| formula | space group | case | expt. | functional | average volume per atom [Å3/atom] |
|---|---|---|---|---|---|
| MnBi (manganese bismuth) | P63/mmc | - | volume = 24.50 Å³/atom (diffraction) | DFT-PBE | 23.2 |
| Au2 Be2 Cr3 O12 | C2 | - | - | DFT-PBE | 17.4 |
| CsPdPb | P42/mmc | - | - | DFT (r2SCAN) | 38.8 |
| H4 In1 Rb2 Tl1 | C2/m | - | - | DFT (r2SCAN) | 24.0 |
| BaGdFe2O5 | Pmma | - | volume = 13.10 Å³/atom (diffraction) | r²SCAN+U | 13.2 |
| Na5 Sc3 Se10 Zr2 | C2/m | no spin | - | r²SCAN+rVV10 | 22.4 |
| Cs1 Cu1 La1 Te3 | C2/m | - | - | r²SCAN+rVV10 | 35.0 |
| Au1 I3 Rb1 | C2/m | - | volume = 40.85 Å³/atom (295 K, diffraction) | DFT (r2SCAN) | 42.1 |
| RbVSe2 | Fddd | - | - | DFT-PBEsol | 29.2 |
| SbSBr (antimony sulfobromide) | Pnma | - | volume = 26.75 Å³/atom (diffraction) | DFT-PBE | 31.1 |
| As1 Cr1 Nb1 | Pnma | - | - | DFT-PBE | 15.0 |
| B3 F1 O4 | Pc | - | - | r²SCAN+rVV10 | 10.4 |